{"formula": "trigonal MoVSTe₃", "sg": "P3m1", "case": "As_Te defect (site 2 of 3), on 1 of 12 sublattice sites", "xc": "rVV10", "DOS near E_F (about ±0.4 eV) [states/eV per atom]": 0.408, "spin polarization near the Fermi level [%]": -1.56, "M_tot per cell [μ_B]": 3.022, "highest spin magnetic moment among all atomic sites [μ_B]": 0.818}
{"formula": "monoclinic ordered Sn₀.₅Ge₀.₂₅Si₀.₂₅", "sg": "C2/m", "case": "(001) surface, 15.0 Å thick hydrogen-passivated film", "xc": "PBE+D3", "electron affinity (EA) [eV]": 4.19}
{"formula": "layered hexagonal aluminum nitride", "case": "(101̄0) surface, d_slab = 11.5 Å", "xc": "PBE+D3(BJ)", "remark": "doubtful: it includes the strain energy of another functional's geometry", "surface energy γ [J m⁻²]": 2.32}
{"formula": "trigonal Zn₃SeTe₂", "sg": "P3m1", "xc": "HSE06@PBE", "theoretical maximum bandgap in the neighbourhood of the Fermi energy [eV]": 1.465, "theoretical E_gap (HOMO-LUMO) [eV]": 1.465}
{"formula": "rock-salt calcium selenide", "sg": "Fm3̄m", "xc": "r2SCAN", "volume per atom [Å^3/atom]": 26.2}
{"formula": "MgIn", "sg": "P4/mmm", "xc": "PBEsol", "volume per atom [Å^3/atom]": 22.4, "measured": "volume 23.03 Å³/atom (diffraction)"}
{"formula": "tetragonal MnNaSb", "sg": "P4/nmm", "case": "Ni_Mn defect, on 1 of 8 sublattice sites", "xc": "PBEsol", "lattice constant a [angstrom]": 4.271, "cell parameter along the c axis [angstrom]": 7.392, "average bond length at the dopant site (4 nearest neighbors) [angstrom]": 2.591, "relative change in volume per atom [%]": -2.188}
{"formula": "Bi4Sb4S6TeSe5", "sg": "Pm", "xc": "MACE-MPA-0+D3(BJ) (machine-learned potential)", "bulk modulus [GPa]": 34}
{"formula": "monoclinic NiCoV₂Si₈", "sg": "C2/m", "xc": "PBE", "DOS near E_F (about ±0.4 eV) [states/eV per atom]": 0.479}
{"formula": "trigonal ordered Ta₀.₅Nb₀.₅C", "sg": "P3m1", "case": "Sc_Ta defect, on 1 of 9 sublattice sites", "xc": "PBE", "lattice constant a [angstrom]": 3.068, "cell parameter along the c axis [angstrom]": 5.748, "average bond length at the dopant site (6 nearest neighbors) [angstrom]": 2.370, "relative change in volume per atom [%]": 0.712}
{"formula": "PtAg3", "sg": "Pm-3m", "xc": "PBEsol", "volume per atom [Å^3/atom]": 16.1}
{"formula": "rhombohedral Sc₃GaO₆", "sg": "R3̄", "case": "V_Sc× defect (site 1 of 2), periodic cell with 40 atoms", "xc": "HSEsol", "theoretical maximum bandgap in the neighbourhood of the Fermi energy [eV]": 4.864, "theoretical E_gap (HOMO-LUMO) [eV]": 0.156, "M_tot per cell [μ_B]": 3, "highest spin magnetic moment among all atomic sites [μ_B]": 0.350}